Computed values

GGA-PBEsol run on BaVNiP2 (I-4m2), +1% biaxial strain in the (001) plane finished: lattice parameter along the a axis = 3.900 angstrom, lattice constant c = 12.39 angstrom, D_calc = 5.444 g/cm³, mean NN distance = 2.507 angstrom, distance from barium to the closest atom in its first coordination shell = 3.336 angstrom, longest Ba–neighbour distance in the first coordination sphere = 3.900 angstrom
r²SCAN run on tetragonal Fe3Ni5 (No. 123), P = 3 GPa finished: lattice parameter along the a axis = 2.488 angstrom, lattice constant c = 13.99 angstrom, D_calc = 8.841 g/cm³, mean NN distance = 2.471 angstrom, distance from iron to the closest atom in its first coordination shell = 2.484 angstrom, longest Fe–neighbour distance in the first coordination sphere = 2.492 angstrom
HSE run on tetragonal Mg2CuGaSe4 (No. 82) finished: lattice parameter along the a axis = 5.785 angstrom, lattice constant c = 11.56 angstrom, D_calc = 4.274 g/cm³, mean NN distance = 2.465 angstrom, distance from magnesium to the closest atom in its first coordination shell = 2.562 angstrom, longest Mg–neighbour distance in the first coordination sphere = 2.581 angstrom
r²SCAN run on Co4PtRh3 (R3m) finished: lattice parameter along the a axis = 2.643 angstrom, lattice constant c = 50.76 angstrom, D_calc = 12.00 g/cm³, mean NN distance = 2.527 angstrom, distance from platinum to the closest atom in its first coordination shell = 2.643 angstrom, longest Pt–neighbour distance in the first coordination sphere = 2.838 angstrom
r²SCAN run on tetragonal Al5N4P (No. 119) finished: lattice parameter along the a axis = 3.252 angstrom, lattice constant c = 22.66 angstrom, D_calc = 3.074 g/cm³, mean NN distance = 1.956 angstrom
r²SCAN run on monoclinic La4GeAsTe2 (No. 10), +0.5% (010) biaxial strain finished: lattice parameter along the a axis = 7.792 angstrom, lattice parameter b = 4.464 angstrom, lattice constant c = 7.947 angstrom, D_calc = 6.093 g/cm³, mean NN distance = 3.136 angstrom, distance from tellurium to the closest atom in its first coordination shell = 3.307 angstrom
r²SCAN+D3(BJ) run on trigonal In7GaSe4S4 (No. 156), +1.5% (0001) biaxial strain finished: lattice parameter along the a axis = 3.966 angstrom, lattice constant c = 32.76 angstrom, D_calc = 4.904 g/cm³, mean NN distance = 2.576 angstrom, distance from gallium to the closest atom in its first coordination shell = 2.457 angstrom, longest Ga–neighbour distance in the first coordination sphere = 2.619 angstrom
HSE run on cubic Rb2InBiI6 (No. 225) finished: lattice parameter along the a axis = 12.60 angstrom, D_calc = 4.176 g/cm³, mean NN distance = 3.361 angstrom
r²SCAN+D3(BJ) run on monoclinic NbWMoSe6 (No. 8) finished: lattice parameter along the a axis = 12.89 angstrom, lattice parameter b = 3.363 angstrom, lattice constant c = 10.07 angstrom, D_calc = 7.499 g/cm³, mean NN distance = 2.534 angstrom, interaxial angle β in the conventional cell = 120.8 degrees
rVV10 run on C4H5NO4S (P-1) (remark: doubtful) finished: lattice parameter along the a axis = 6.322 angstrom [lab value: a = 6.331, b = 7.472, c = 7.715 Å (150 K, X-ray diffraction, on the paper's own axes)]
rev-vdW-DF2 run on VPtS4 (Cm), spins parallel finished: lattice parameter along the a axis = 11.69 angstrom, lattice parameter b = 3.403 angstrom, lattice constant c = 5.692 angstrom, D_calc = 5.578 g/cm³, mean NN distance = 2.332 angstrom
r²SCAN run on orthorhombic BaCu4Se3 (No. 63), +3% (100) biaxial strain finished: lattice parameter along the a axis = 4.026 angstrom, lattice parameter b = 15.53 angstrom, lattice constant c = 10.65 angstrom, D_calc = 6.266 g/cm³, mean NN distance = 2.536 angstrom, distance from copper to the closest atom in its first coordination shell = 2.387 angstrom
HSE run on monoclinic KAuCdS2 (No. 13) finished: lattice parameter along the a axis = 6.982 angstrom, lattice parameter b = 5.585 angstrom, lattice constant c = 7.158 angstrom, D_calc = 5.062 g/cm³, mean NN distance = 2.553 angstrom, interaxial angle β in the conventional cell = 104.1 degrees
r²SCAN run on CsCl-type FeSi finished: lattice parameter along the a axis = 2.726 angstrom, D_calc = 6.877 g/cm³, mean NN distance = 2.361 angstrom, distance from silicon to the closest atom in its first coordination shell = 2.361 angstrom, longest Si–neighbour distance in the first coordination sphere = 2.361 angstrom [lab value: FeSi (Pm-3m): a = 2.77 Å (film, X-ray diffraction); FeSi (cubic, P213): density 6.09 g/cm³ (theoretical density)]
r²SCAN+D3(BJ) run on trigonal Pt5S3Se6Te (No. 156) finished: lattice parameter along the a axis = 3.713 angstrom, lattice constant c = 25.64 angstrom, D_calc = 9.078 g/cm³, mean NN distance = 2.489 angstrom, distance from sulfur to the closest atom in its first coordination shell = 2.440 angstrom, longest S–neighbour distance in the first coordination sphere = 2.461 angstrom
r²SCAN run on MgB2S4 (I4/m) finished: lattice parameter along the a axis = 6.851 angstrom, lattice constant c = 5.191 angstrom, D_calc = 2.374 g/cm³, mean NN distance = 2.019 angstrom